When TiV4Mo (F-43m) is calculated with HSE06, the calculated bandgap is 0.00 eV.
We ran PBEsol on hexagonal gadolinium sesquioxide (P-3m1, #164) ((11-20) plane strained biaxially by +1.6%, remaining dimensions unchanged) and found that its harmonic mean of the directional hole effective masses is 1.002 m_e, its maximum site-projected spin moment is 6.780 Bohr magnetons, its energy difference ΔE with respect to the unstrained lattice is 5.963 meV/atom and its average in-plane normal stress (+ tensile, − compressive) is 4.577 GPa.
We ran PBEsol+DMFT on Cu2MnGaSe4 (I-42m) and found that its largest persistent d-electron local moment in the paramagnet is 4.235 Bohr magnetons and its maximum instantaneous local moment of a d shell is 4.311 Bohr magnetons.
When CoPt3Ni2Si3 (Imm2, #44) ([001] axis strained uniaxially by +1%) is calculated with r2SCAN, the DOS within ~0.2 eV of EF is 0.640 states/eV per atom, the energy difference ΔE with respect to the unstrained lattice is 0.750 meV/atom and the stress along the uniaxial loading direction (positive for tension) is 1.617 GPa.
We ran PET-MAD-S 1.6 (machine-learned potential) on GaAl4N5 (I4/m, #87) ([100] axis strained uniaxially by -1.5%) and found that its energy difference ΔE with respect to the unstrained lattice is 2.120 meV/atom and its stress along the uniaxial loading direction (positive for tension) is -5.460 GPa.
We ran LDA on LiCu2F4 (Fd-3m, #227) (constrained to the LiAg2F4 lattice) and found that its net magnetic moment μ is 0.14 Bohr magnetons per atom.
When Fe3Co3Pt2 (Pmm2, #25) is calculated with SOGGA, the DOS within ~0.2 eV of EF is 0.995 states/eV per atom, the degree of spin polarisation around EF is -45.53 % and the maximum site-projected spin moment is 2.579 Bohr magnetons.
When SiSn (P-3m1, #164) is calculated with r2SCAN (remark: doubtful), the calculated bandgap is 0.48 eV.
We ran r2SCAN on Ta4SnC2Se (P-6m2, #187) ([1-100] axis strained uniaxially by -1.5%) (remark: doubtful) and found that its energy difference ΔE with respect to the unstrained lattice is 1.714 meV/atom.
We ran PBEsol on UCoAl4 (P-62m, #189) ([0001] axis strained uniaxially by +1%) and found that its net magnetic moment μ is 0.28 Bohr magnetons per atom.
We ran MACE-MPA-0 (machine-learned potential) on MgTiP2O8 (C2/m, #12) and found that its bulk modulus K is 74 GPa.
In the lab, NbCo2Al (Fm-3m) shows a saturation moment per atom of 0.338 μB (at 4.2 or 5 K). When Heusler NbCo2Al is calculated with PBEsol, the net magnetic moment μ is 0.50 Bohr magnetons per atom.
When CdTiTeO6 (P312, #149) is calculated with PBEsol, the average volume per atom is 12.3 Å³ per atom.
We ran PBEsol on Pb2CuReO6 (Fm-3m, #225) and found that its mass density is 9.991 g/cc, its ⟨dNN⟩ is 2.095 angstrom, its lattice parameter a is 7.965 angstrom and its average distance from the Cu site to its 6 nearest neighbors is 2.094 angstrom.
As measured, ZnSe (F-43m) has a band gap of 2.8 eV (cubic). When zinc-blende ZnSe (F-43m) is calculated with HSE06, the calculated bandgap is 2.50 eV.
We ran r2SCAN on Hf2C (P-3m1, #164) and found that its bulk modulus K is 148 GPa.
We ran mBEEF on MgAgScSe3 (Cm, #8) (constrained to the MgAgGaSe3 lattice) and found that its calculated bandgap is 1.92 eV.
When VPtS4 (Cm) (spins 120° spiral) is calculated with rev-vdW-DF2, the net magnetic moment μ is 0.00 Bohr magnetons per atom.
When wolframite indium orthoniobate (uniaxial [100] strain of +1.6%, laterally clamped) is calculated with MACE-MPA-0 (machine-learned potential), the energy difference ΔE with respect to the unstrained lattice is 2.319 meV/atom and the stress along the uniaxial loading direction (positive for tension) is 3.642 GPa.
When WZnAl2 (Pmm2) is calculated with PET-OMAD-S (machine-learned potential), the frequency of the lowest Γ-point optical mode (negative values denote imaginary frequencies) is 90.13 1/cm.
We ran r2SCAN+rVV10 on HfNiSi2 (Cmcm, #63) and found that its calculated bandgap is 0.00 eV.
We ran r2SCAN+rVV10 on VNb2S3Se3 (P3m1, #156) (constrained to the TaNb2S3Se3 lattice) and found that its DOS within ~0.2 eV of EF is 0.607 states/eV per atom, its degree of spin polarisation around EF is 30.88 % and its maximum site-projected spin moment is 1.347 Bohr magnetons.
When Na2CoF2Cl2 (C2/m) (spins parallel) is calculated with r2SCAN, the net magnetic moment μ is 0.43 Bohr magnetons per atom.
Measurements on Fe2Sn (P63/mmc) find a volume of 13.45 Å³/atom (diffraction). We ran PBEsol on Fe2Sn (P-3m1, #164) and found that its average volume per atom is 14.2 Å³ per atom.
We ran HSE12s on Pt2Cu3 (R-3m, #166) and found that its average volume per atom is 13.5 Å³ per atom.
In the lab, unstrained LaAlO3 (amorphous) shows a band gap of 5.6 eV. We ran GW (G₀W₀@PBE) on cubic lanthanum aluminium oxide (ε_biax = -2% in the (001) plane) and found that its calculated bandgap is 4.39 eV.
We ran PET-OMat-S (machine-learned potential) on GdMnRuSi2 (I-4m2, #119) and found that its G_VRH is 76.30 GPa, its E_Hill is 194.3 GPa, its elastic stiffness coefficient c11 is 223.5 GPa, its elastic stiffness coefficient c12 is 105.3 GPa, its elastic stiffness coefficient c13 is 100.5 GPa and its elastic stiffness coefficient c33 is 227.4 GPa.
We ran r2SCAN on Ag3Cu2NiSn2 (R3m) (at 8 GPa) and found that its average volume per atom is 15.3 Å³ per atom.
When LaYCu2O4 (P-3m1, #164) is calculated with PBEsol (remark: doubtful), the harmonic mean of the directional hole effective masses is 2.389 m_e.
We ran AM05 on Fe2CoNiGe8 (Immm, #71) ((010) plane strained biaxially by +1.6%, remaining dimensions unchanged) and found that its DOS within ~0.4 eV of EF is 0.410 states/eV per atom, its degree of spin polarisation around EF is 18.12 % and its maximum site-projected spin moment is 0.668 Bohr magnetons.
We ran LDA on L12 TiPt3 (Pm-3m, #221) ([001] axis strained uniaxially by -1%) and found that its DOS within ~0.2 eV of EF is 0.483 states/eV per atom and its average vF is 2.364 10⁵ m/s.
We ran r2SCAN on Ti5Al (Cmmm, #65) (ε_biax = +1.6% in the (001) plane) and found that its average volume per atom is 17.1 Å³ per atom.